Simulation summary

1. In2Al2N3As (C2, monoclinic): PBEsol (remark: doubtful: the gap is so narrow that the bands may be crossed or inverted) computed direct gap E_g,dir 0.031 eV
2. La2AuCu (Fm-3m): MACE-MPA-0 (machine-learned potential) modulus of rigidity (Hill average) 16.58 GPa, aggregate Young's modulus Y (VRH) 45.25 GPa, C11 75.88 GPa, C12 45.47 GPa, C44 17.57 GPa, VRH Poisson's ratio 0.364
3. Sb2S3 (P2_1/m, monoclinic): HSE06 computed energy band gap 1.3 eV; vs experiment: Sb2S3 (Pnma): band gap 1.78 eV (direct)
4. LaIr2B2N (Fmmm, orthorhombic): r2SCAN cell length a 5.509 Å, lattice parameter b 5.510 Å, lattice parameter c 10.12 Å, volumetric mass density 12.09 g cm⁻³, mean nearest-neighbor separation 1.937 Å, average distance between La and its 4 nearest neighbours 2.755 Å
5. LiHgN (R3m, rhombohedral): mTASK computed energy band gap 0.0 eV
6. Ba2CaV2O8 (R-3m, rhombohedral): r2SCAN+D3(BJ) E_f -3.1 eV/atom
7. YAuCuSi2 (I-4m2, tetragonal): PET-OMAD-S (machine-learned potential) bulk modulus B_0 121 GPa
8. full-Heusler HfNi2Sn (Fm-3m, cubic): GAM volume per atom 15 Å^3/atom; vs experiment: volume 15.19 Å³/atom (diffraction)
9. Mg2CoZn2Hg (C2/m, monoclinic), lattice parameters set to Mg2CoZn2Cu values: r2SCAN mean nearest-neighbor separation 2.584 Å, ⟨d⟩ from the Hg site to its 12 NNs 2.699 Å
10. InGa6P7 (R3m, rhombohedral), at 2 GPa: r2SCAN volume per atom 21 Å^3/atom
11. Ti3Mn3Ir2RhSn3 (Imm2, orthorhombic): HSE06 volume per atom 15 Å^3/atom
12. antiperovskite Sc3InN (Pm-3m, cubic), -2% uniaxial deformation along [111]: PBEsol lowest ω_opt(Γ) (< 0 if imaginary) 152.6 cm-1
13. K2ThPbSeS3 (Pm): SevenNet-0 (machine-learned potential) volume per atom 30 Å^3/atom
14. Hf2ZrVN4 (Pmmm, orthorhombic), lattice parameters set to Hf2ZrTiN4 values: LDA magnetic moment per atom 0.1 μB per atom
15. Hg3ZnSeSTe2 (Amm2, orthorhombic): HSE06 volume per atom 30 Å^3/atom
16. BaSrWMoO8 (I-4, tetragonal): r2SCAN lowest ω_opt(Γ) (< 0 if imaginary) 77.10 cm-1